Calculated properties

Formula  Space group  Case  Method  Remark  Result  experiment
CaAgZnSi2  I-4m2  -  HSE06  without LO-TO splitting  top optical phonon 464 cm-1  -
Kr  P6₃/mmc  at 4 GPa  HSE06+BSE  -  binding energy of the lowest direct exciton 0.962 eV; energy of the lowest bright exciton 8.055 eV; refractive index at 589 nm with excitons 1.679  Kr (solid, Fm-3m) at ambient pressure: exciton binding energy 1.5 eV (single crystal, n=1 Frenkel exciton), refractive index 1.367 (at 589 nm, 67 K)
Sr2MnWO6  P21/c  -  LC-ωPBE  not the ground state  largest spin moment on one atom 4.412 μB  ordered moment 4.54 μB (for Mn, 2.4 K, neutron powder diffraction)
C₄H₄Br₂HgN₂  C2/c  -  GLLB-SC  doubtful  hole mass (harmonic mean over directions) 1.021 m_e  -
GaCdCo₂Ir₂Ti₂  P4̄m2  lattice parameters set to Ti₂Ir₂Co₂ZnGa values  r2SCAN  -  bulk modulus 246 GPa  -
Li8Sn  I4/mmm  -  PET-OMAD-S (machine-learned potential)  -  volume 18.8 Å³/atom  -
Ga₄As₃Bi  P4̄3m  sheared by +1.5% between the [001] and [110] axes  HSE06  -  calculated band gap 0.26 eV  -
Ni₂Pd₃CoFe₂  R3m  at 3 GPa  PBEsol  -  density of states within about 0.2 eV of the Fermi level 0.992 states/eV per atom; spin polarisation near the Fermi level -58.33 %; largest spin moment on one atom 2.802 μB  -
RbK₃Cl₈F₄  I4/mmm  -  PBEsol  -  mean electron mass 0.49 m_e  -
Nb4Mn4Ni4Tl3Ga  P-43m  -  r2SCAN  not the ground state; doubtful  volume 15.5 Å³/atom  -
stannite-type ZnCu₂GeSe₄  -  under uniaxial strain of +2% in the [110] direction  PBEsol  -  volume 21.5 Å³/atom  unstrained ZnCu2GeSe4 (I-42m): volume 21.73 Å³/atom (diffraction)
In₇Te₁₀  R32  at 4.5 GPa  PBEsol  -  volume 30.8 Å³/atom  In7Te10 (R32) at ambient pressure: volume 35.52 Å³/atom (diffraction)